Calculated properties

crystal, space group, case, theory, remark, total (electronic + ionic) dielectric constant, measured
GaLiCs2H4F2, "C2/m, #12", [001] axis strained uniaxially by -1%, GGA-PBEsol, -, 8.9, -
ordered In0.5Al0.5P, "P3m1, #156", biaxially strained by +1% in the (0001) plane, GGA-PBE, doubtful, 12.1, -
ordered Mg0.5Zn0.5O, "R3m, #160", -, GGA-PBEsol, -, 7.6, -
α-cristobalite GeO2, P41212, -0.5% uniaxial strain along [110], GGA-PBEsol, -, 5.7, "unstrained GeO2 (phase not stated): static permittivity = 7.44 (in the basal plane, 298 K, infrared)"
ordered Sc0.5Al0.5N, "P3m1, #156", -, GGA-PBE, -, 11.9, -
LuF3, "P-3m1, #164", -, GGA-PBE, doubtful, 11.2, "LuF3 (Pnma): static permittivity = 9.629 (along b, 295 K, polarized infrared reflectance)"
spinel Y2CdS4, Fd-3m, at 1 GPa, r2SCAN+D3(BJ)-ATM, -, 12.6, -
BN, "F-43m, #216", biaxially strained by -0.8% in the (001) plane, GGA-PBE, -, 6.9, "unstrained BN (zincblende, F-43m): static permittivity = 7.1"
TiSnSrBaO6, "Pmm2, #25", -, LDA, -, 37.7, -
GaCu2ScO4, "P-3m1, #164", -, GGA-PBEsol, -, 12.0, -
TiO2, P3221, -, GGA-PBE, -, 8.5, "TiO2 (rutile, P42/mnm): static permittivity = 173 (single crystal, along the principal crystal axis)"
Ti2CaSrO6, "I-42m, #121", "-3.6% biaxial strain parallel to (001), zero out-of-plane strain", r²SCAN, -, 93.3, "unstrained Sr0.5Ca0.5TiO3 (alloy): static permittivity = 236 (ceramic, at 1.2 GHz)"
AgAsO2, "C2, #5", [001] axis strained uniaxially by +0.5%, GGA-PBEsol, -, 9.1, -
wurtzite GaP, -, "under uniaxial strain of +2.4% in the [11-20] direction, other dimensions fixed", GGA-PBEsol, doubtful, 12.7, "unstrained GaP (zincblende, F-43m): static permittivity = 11.1 (300 K)"
gamma-GaSe, R3m, -1% biaxial strain in the (0001) plane, PBE+D3(BJ), doubtful, 10.2, unstrained GaSe (phase not stated): static permittivity = 10.6 (in the basal plane)
cubic SrF2, -, -, GGA-PBEsol, -, 7.3, "static permittivity = 6.5 (300 K, 500 Hz to 100 GHz)"
HfSiO4, F-43m, -, GGA-PBE, -, 3.9, HfSiO4 (amorphous): static permittivity = 11
wurtzite AlSb, P63mc, -, GGA-PBE, doubtful, 13.0, AlSb (F-43m): static permittivity = 11 (300 K)
ordered Sn0.5Si0.5O2, "Cmmm, #65", "under uniaxial strain of +1.6% in the [100] direction, other dimensions fixed", GGA-PBEsol, -, 12.9, -
ordered Al0.5In0.5N, "Cm, #8", "+1.5% biaxial strain parallel to (001), zero out-of-plane strain", r²SCAN, -, 10.6, -
Al2InSb3, "I-4m2, #119", -, LDA, doubtful, 15.2, -
Cs2O, "R-3m, #166", biaxially strained by -1% in the (0001) plane, GGA-PBE, doubtful, 12.0, -
ordered CsCl0.5Br0.5, "R-3m, #166", -, GGA-PBE, -, 6.4, -
LiNO3, "R-3c, #167", -, GGA-PBE, -, 8.3, -
α-MgCl2, R-3m, -, PBE+D3(BJ), -, 5.4, -
AlS, P63mc, -, r2SCAN+D3(BJ)-ATM, -, 7.1, -
antiperovskite Li3OCl, -, -, LDA, -, 15.0, -
NaHF2, "R-3m, #166", -, r²SCAN, -, 5.1, -
α-quartz SiO2, "P3221, #154", biaxially strained by -2.4% in the (0001) plane, GGA-PBEsol, -, 4.8, "unstrained SiO2 (quartz, P3121): static permittivity = 4.58"
Ga2AlPAs2, P3m1, -, GGA-PBE, doubtful, 13.8, -
TiLaKO4, "P4/nmm, #129", at 7.5 gigapascals, GGA-PBEsol, -, 19.0, -
B1 NaCl, -, -, PBE+D3, -, 6.4, "static permittivity = 6.12 (298 K, at 10 kHz)"